{"compound": "L10 NiFe", "space_group": "No. 123", "system": "ε_biax = +3% in the (100) plane", "method": "PBEsol", "calculated Eg [eV]": 0.00}
{"compound": "CdZn₆O₇", "space_group": "No. 12", "method": "LDA", "remark": "doubtful", "harmonic average of the effective mass of holes over crystal directions [m_e]": 0.742}
{"compound": "HfNiGeSi", "space_group": "Pm", "system": "-2.4% biaxial strain in the (001) plane", "method": "SCAN", "D(E) averaged from about 0.2 eV below to about 0.2 eV above EF [states/eV per atom]": 0.501}
{"compound": "BiSbSTe2", "system": "sheet", "method": "PBE", "length of lattice vector a [Å]": 4.254, "mean nearest-neighbor separation [Å]": 2.950, "thickness excluding van der Waals radii [Å]": 7.221}
{"compound": "Cu2ZnSiS4", "space_group": "Pmn21", "system": "-3.6% biaxial strain in the (001) plane, other dimensions held", "experiment": "unstrained Cu2ZnSiS4 (wurtz-stannite, Pmn21): smallest direct gap 3.32 eV (300 K)", "method": "PBE", "calculated Eg (direct) [eV]": 2.094}
{"compound": "H2CdO2", "space_group": "P-3m1", "experiment": "H2CdO2 (Cm): volume 9.85 Å³/atom (diffraction)", "method": "PBE+D3(BJ)", "mean atomic volume [Å³ per atom]": 10.0}
{"compound": "Ba₂TiNbO₆", "space_group": "No. 164", "method": "PBEsol", "mean atomic volume [Å³ per atom]": 14.8}
{"compound": "VWN₂", "space_group": "No. 44", "system": "ε_[001] = +0.8%, uniaxial", "method": "MACE-MPA-0 (machine-learned potential)", "E_strain [meV/atom]": 0.803, "axial stress under uniaxial loading (tensile positive) [GPa]": 3.417}
{"compound": "VHf₂S₃Se₃", "space_group": "No. 156", "method": "PBE+D3(BJ)", "remark": "doubtful", "magnetization M [μB/atom]": 0.11}
{"compound": "WNb₃S₈", "space_group": "No. 187", "method": "PBE+D3(BJ)", "mean atomic volume [Å³ per atom]": 18.4}
{"compound": "SnGe3Te4", "space_group": "R-3m", "method": "PBEsol", "lowest zone-center optical phonon frequency (negative if imaginary) [cm⁻¹]": -61.56}
{"compound": "ZrAl₂", "space_group": "No. 70", "method": "PBEsol", "remark": "without LO-TO splitting", "highest phonon wavenumber at q = 0 (without LO–TO splitting) [cm⁻¹]": 348}
{"compound": "Pb₃ZrTi₂O₉", "space_group": "No. 6", "system": "ε_biax = -0.8% in the (010) plane", "method": "PBE", "remark": "doubtful", "harmonic average of the effective mass of holes over crystal directions [m_e]": 0.581}
{"compound": "HfNb3Si4", "space_group": "Pmmn", "method": "PBE", "remark": "doubtful: it includes the strain energy of another functional's geometry", "formation energy [eV/atom]": -0.37}
{"compound": "LaIr3", "space_group": "R-3m", "method": "LDA", "mean atomic volume [Å³ per atom]": 17.9}
{"compound": "ordered Hf₀.₂₅Zr₀.₅Ti₀.₂₅O₂", "space_group": "No. 21", "system": "ε_biax = +3% in the (001) plane", "method": "r2SCAN", "length of lattice vector a [Å]": 5.742, "b-axis length [Å]": 10.72, "lattice constant c [Å]": 5.378, "D_calc [g/cm³]": 5.384, "mean nearest-neighbor separation [Å]": 2.021, "minimum first-shell distance around Ti [Å]": 1.971}
{"compound": "ordered Mg₀.₄Cd₀.₆S₀.₈Se₀.₂", "space_group": "No. 44", "method": "HSE06@PBE", "calculated Eg (direct) [eV]": 1.764}
{"compound": "Hf₂ZrSnS₈", "space_group": "No. 10", "system": "ε_biax = +3.6% in the (001) plane", "method": "PBE+D3(BJ)", "length of lattice vector a [Å]": 6.532, "b-axis length [Å]": 3.753, "lattice constant c [Å]": 11.29, "D_calc [g/cm³]": 4.942, "mean nearest-neighbor separation [Å]": 2.577, "minimum first-shell distance around Hf [Å]": 2.572}
{"compound": "L10 NiCu", "method": "r2SCAN", "remark": "doubtful: it includes the strain energy of another functional's geometry", "formation energy [eV/atom]": 0.08}
{"compound": "Pt₃Fe", "space_group": "No. 123", "experiment": "Fe0.25Pt0.75 (alloy, Fm-3m): saturation moment per atom 0.94 μB (4.2 K, magnetization)", "method": "revPBE", "magnetization M [μB/atom]": 0.00}
{"compound": "rock-salt LaTe", "space_group": "Fm-3m", "method": "PBEsol", "D(E) averaged from about 0.2 eV below to about 0.2 eV above EF [states/eV per atom]": 0.678, "average vF [10⁵ m/s]": 6.548}
{"compound": "ordered In₀.₅Ga₀.₅N", "space_group": "No. 166", "method": "MACE-MPA-0 (machine-learned potential)", "Hill-averaged shear modulus GH [GPa]": 91.59, "VRH Young's modulus [GPa]": 235.8, "elastic stiffness coefficient c11 [GPa]": 315.8, "elastic stiffness coefficient c12 [GPa]": 136.7, "elastic stiffness coefficient c13 [GPa]": 96.97, "elastic stiffness coefficient c33 [GPa]": 368.6}
{"compound": "MgSnH₃", "space_group": "No. 63", "system": "pressure: 2 GPa", "method": "PBEsol", "D(E) averaged from about 0.2 eV below to about 0.2 eV above EF [states/eV per atom]": 0.169}
{"compound": "HfNbTi₂O₈", "space_group": "No. 21", "method": "PBEsol", "remark": "doubtful: the average over energy may be far from the value at the Fermi level itself, and can even change the other way", "D(E) averaged from about 0.4 eV below to about 0.4 eV above EF [states/eV per atom]": 0.348, "spin polarization ratio near the Fermi energy [%]": 25.31}
{"compound": "TaRuCoNi", "space_group": "No. 216", "method": "LDA", "D(E) averaged from about 0.2 eV below to about 0.2 eV above EF [states/eV per atom]": 1.028, "average vF [10⁵ m/s]": 1.693, "spin polarization ratio near the Fermi energy [%]": -77.61, "largest atomic spin magnetic moment [μB]": 1.462}
{"compound": "K₂CaNI", "space_group": "No. 123", "method": "PBE", "lowest zone-center optical phonon frequency (negative if imaginary) [cm⁻¹]": -71.09}
{"compound": "TiFeO₃", "space_group": "No. 160", "experiment": "TiFeO3 (R-3): volume 10.53 Å³/atom (diffraction)", "method": "PBE", "mean atomic volume [Å³ per atom]": 14.1}
{"compound": "rhombohedral BaTiO₃", "system": "ε_biax = +1.5% in the (0001) plane", "experiment": "unstrained BaTiO3 (tetragonal, P4mm): smallest direct gap 3.05 eV (single crystal, 298 K, from k^2 extrapolation, optical absorption edge)", "method": "GW (G₀W₀@LDA)", "calculated Eg (direct) [eV]": 4.534}
{"compound": "Na3AgO", "space_group": "Pm-3m", "system": "-1.6% biaxial strain in the (001) plane", "method": "PBEsol", "D_calc [g/cm³]": 3.361, "mean nearest-neighbor separation [Å]": 2.464, "minimum first-shell distance around O [Å]": 2.265, "maximum first-shell bond length around oxygen [Å]": 2.322, "εzz (z normal to the (001) plane) [%]": 0.882}
{"compound": "GeSb₂Se₂Te₂", "system": "atomically thin sheet, +2.4% equibiaxial in-plane strain", "method": "LDA", "remark": "doubtful", "E_vac − E_VBM [eV]": 6.06}
{"compound": "ordered Hg₀.₅Zn₀.₅S", "space_group": "No. 160", "method": "Stillinger-Weber (force field)", "elastic stiffness coefficient c44 [GPa]": 23.25, "ν_VRH": 0.353, "longitudinal acoustic velocity (polycrystalline average) [km s⁻¹]": 4.501, "transverse wave speed cT in a polycrystalline solid [km s⁻¹]": 2.144, "θD^el [K]": 255.1}
{"compound": "CaRuO₃", "space_group": "No. 221", "system": "in the SrRuO₃ lattice", "method": "PBE", "density of states at the Fermi level [states/eV per atom]": 0.346, "spin polarization ratio near the Fermi energy [%]": -19.34, "largest atomic spin magnetic moment [μB]": 1.482}